DFT results

formula, symmetry, case, method, remark, result, lab value
GeVF8, Pmna, -, r²SCAN+U+rVV10, -, volume 11.8 Å³ per atom, -
MnFe2Pt, #123, -, r2SCAN, -, net moment 2.56 μB per atom, -
AcAuO2, R-3m, -, r²SCANh, without LO-TO splitting, top optical phonon 639 cm⁻¹, -
TiSnO3, #160, -, r²SCAN+rVV10, -, volume 12.5 Å³ per atom, -
zircon-type tantalum borate, -, temperature: 300, r2SCAN, -, lattice thermal conductivity along c at 300 K by the Boltzmann equation in r2SCAN 51.78 W/(m K), -
Cs2CdGeTe4(001), #70, -, r²SCAN+rVV10, -, ionization potential 4.42 eV, -
Zr4Nb3Pb, #229, -, r2SCAN, -, energy of formation 0.04 eV per atom, -
CuPd3O4, #65, temperature: 300, "Boltzmann equation in PET-MAD, on a structure that the potential relaxed and DFT didn't", -, share of the lattice thermal conductivity that is tunnelling between modes at 300 K by the Boltzmann equation in a learned potential 0.36 %; share of the heat-carrying phonons' scattering that is by four-phonon collisions at 300 K by the Boltzmann equation in a learned potential 8.3 %; free path beyond which half of the heat is carried at 300 K by the Boltzmann equation in a learned potential 104.4 nm; lattice thermal conductivity along a at 300 K by the Boltzmann equation in a learned potential 36.60 W/(m K); lattice thermal conductivity along b at 300 K by the Boltzmann equation in a learned potential 53.70 W/(m K); lattice thermal conductivity along c at 300 K by the Boltzmann equation in a learned potential 45.22 W/(m K), -
BeB2CN4, #8, -, rev-vdW-DF2, -, net moment 0.00 μB per atom, -
Sb2Te3 (antimony(III) telluride), #62, temperature: 300, "Boltzmann equation in PET-MAD, on a structure that the potential relaxed and DFT didn't", -, "mean lattice thermal conductivity at 300 K by the Boltzmann equation in a learned potential 0.86 W/(m K); lattice thermal conductivity in its best direction at 300 K by the Boltzmann equation in a learned potential 1.62 W/(m K); lattice thermal conductivity in its worst direction at 300 K by the Boltzmann equation in a learned potential 0.29 W/(m K); ratio of the best direction's lattice thermal conductivity to the worst's at 300 K by the Boltzmann equation in a learned potential 5.49; mean lattice thermal conductivity with one isotope of each element at 300 K by the Boltzmann equation in a learned potential 0.87 W/(m K); mean width of the phonons, as a share of their frequency, at 300 K by the Boltzmann equation in a learned potential 3.61 %", "Sb2Te3 (R-3m): thermal conductivity = 0.04 W/(cm K), or 4 W/(m K) (300 K)"
chalcopyrite ZnGeSb2, -, -, HSE06+D3, -, calculated least direct gap 0.79 eV; calculated band gap with spin-orbit coupling 0.50 eV; density 5.81 g/cm³; energy above competing phases 35 meV/atom, -
Li13I17, #42, -, r²SCAN+D4, -, "lowest optical vibration at Γ 10 cm⁻¹; highest vibration at Γ, with the longitudinal shift 409 cm⁻¹", -
YMgGa6, #123, -, r2SCAN, -, net moment 0.00 μB per atom, -
CaLa3Rh4O14, Pmma, -, r2SCAN, -, energy of formation -2.11 eV per atom, -
Ag2AuGe2Si3P6, Cm, (001) surface, r2SCAN, may be polar, surface energy 0.97 J/m², -
ordered CdSe1.5S0.5(100), #4, -, r2SCAN, -, surface energy 0.31 J/m², -
L12-ordered CoNi3, -, -, r2SCAN, -, net moment 1.04 μB per atom, "Co0.25Ni0.75 (alloy, fcc, Fm-3m): saturation moment per atom = 0.876 μB (298 K)"
ordered In0.5Al0.5S, #160, -, HSE06+D3, -, energy of formation -0.78 eV per atom, -
YbRuSi3, #107, -, r2SCAN, -, energy of formation -0.60 eV per atom, -
B2 TiOs, -, -, r2SCAN, -, energy of formation -0.81 eV per atom, -
cubic boron arsenide(110), #216, -, r2SCAN, -, surface energy 1.60 J/m², -
Fr4SeCl2, #65, -, r²SCAN+rVV10, -, shear modulus 4 GPa; Young's modulus 9 GPa, -
Se3S, #152, "temperature: 600, bands: hse06, carriers: holes, doping: 19", strained cells' stresses (r²SCAN+rVV10), -, "longitudinal modulus, as AMSET was given it 33 GPa", -
Sc6SeS4, C2/m, -, r2SCAN, -, width of the hyperbolic range of photon energy 0.00 eV; chroma C* 12; lightness L* 80; redness a* 2; yellowness b* 11; least plasma energy over polarisations 2.09 eV, -
W3O5(PO4)2, P-1, -, r²SCAN+rVV10, -, density 5.48 g/cm³; energy above competing phases 7 meV/atom; cohesive energy 6.19 eV/atom; states at Fermi level 0.14 per eV per atom, -
MgSnVO3F3, Pmn21, -, r2SCAN, -, energy of formation -2.87 eV per atom, -
Ge3SiO8, Immm, -, r2SCAN, -, density 5.80 g/cm³; energy above competing phases 53 meV/atom; cohesive energy 5.32 eV/atom, -
MnS (manganese(II) sulfide), #194, (11-20)-oriented surface, r²SCAN+U, -, ionization potential 5.90 eV, -
MgAl2SnP4, #82, -, r2SCAN, -, density 2.95 g/cm³; energy above competing phases 13 meV/atom; cohesive energy 3.78 eV/atom, -
V3B4, #137, -, r2SCAN, -, volume 8.4 Å³ per atom, V3B4 (Immm): volume = 8.52 Å³/atom (diffraction)
BeCl2 (beryllium chloride), #64, -, HSE06+D3, -, calculated least direct gap 7.31 eV; density 2.59 g/cm³; energy above competing phases 257 meV/atom, "BeCl2 (orthorhombic, Ibam): density = 1.9 g/cm³ (298 K)"
SiPF7, #1, -, BSE on r²SCAN, -, linear dichroism of the P K edge 1.85 Mb; depth of the P K edge's first peak under the conduction band by the Bethe-Salpeter equation 6.9 eV, -